Calculated properties

Task: estimate the LDA result for an atomically thin sheet of ordered BaSn0.5Ge0.5Te2.
Answer: mean distance to the nearest neighbour 3.012 Å, height between the outermost atoms 9.872 Å, lattice constant a 4.493 Å, lattice constant b 4.848 Å and mean distance from the Te site to its first shell of neighbours 3.207 Å

Task: estimate the r²SCAN result for an atomically thin sheet of ordered GaTe0.25Se0.25S0.5 (remark: doubtful).
Answer: ionization energy 5.80 eV

Task: estimate the HSE06 result for the silver chloride AgCl in P63mc.
Answer: calculated smallest direct gap 2.664 eV
When AgCl (phase not stated) is measured, the smallest direct gap is 5.46 eV (4.2 K, exciton peak plus binding energy, optical absorption).

Task: estimate the r²SCAN result for NiAs-type CrTe in P63/mmc.
Answer: net magnetic moment 2.00 μB/atom
In experiments on it, the saturation moment per atom is 1.065 μB (10 K, magnetisation against field).

Task: estimate the r²SCAN+D3(BJ) result for wurtzite CdTe in P63mc.
Answer: volume 34.6 Å³/atom
When CdTe (F-43m) is measured, the volume is 34.01 Å³/atom (diffraction).

Q: What does AM05 give for CoPt5GeSi5 in Pm?
A: The density of states within about 0.4 eV of the Fermi level is 0.175 states/eV per atom.

Q: What does r²SCAN give for the barium lead hafnium oxide Ba2PbHfO6 in P4/mmm (remark: doubtful)?
A: The mean electron effective mass is 0.33 m_e.

Task: estimate the HSE06@PBE result for spinel ZnAl2Se4.
Answer: calculated smallest direct gap 2.364 eV
Experimentally, ZnAl2Se4 (I-4) has a band gap of 3.68 eV (single crystal, 10 K, direct, from A exciton series limit, E||c, excitonic reflection spectra).

Q: What does PBE+D3(BJ) give for RuSe2 in Pa-3?
A: The calculated smallest direct gap is 0.606 eV.

Q: What does MACE-MPA-0 (machine-learned potential) give for intermetallic Ag2NiSn in Fm-3m?
A: The lowest optical phonon at the zone centre (negative if imaginary) is 75.34 cm⁻¹.

Q: What does PBE+D3(BJ) give for intermetallic LaAl2Zn2 in P-3m1?
A: The formation energy is -0.07 eV/atom.

Task: estimate the PBE result for Ta4NbC5 in R-3m.
Answer: density of states within about 0.2 eV of the Fermi level 0.341 states/eV per atom

Task: estimate the SCAN result for Al3InN4 in Pm-3m.
Answer: calculated smallest direct gap 4.159 eV

Task: estimate the PBEsol result for the hafnium zirconium nitride Hf4Zr3N7 in R-3m.
Answer: density of states within about 0.4 eV of the Fermi level 0.300 states/eV per atom

Task: estimate the LDA result for ordered Al0.5Ga0.5P in P-4m2 (-2.25% uniaxial strain parallel to [110]).
Answer: volume 19.9 Å³/atom

Q: What does r²SCAN+rVV10 give for the lead bromide PbBr2 in P3m1?
A: The calculated band gap is 2.87 eV.
As measured, PbBr2 (Pnma) has an optical gap of 3.97 eV (8 K, polarized reflectance).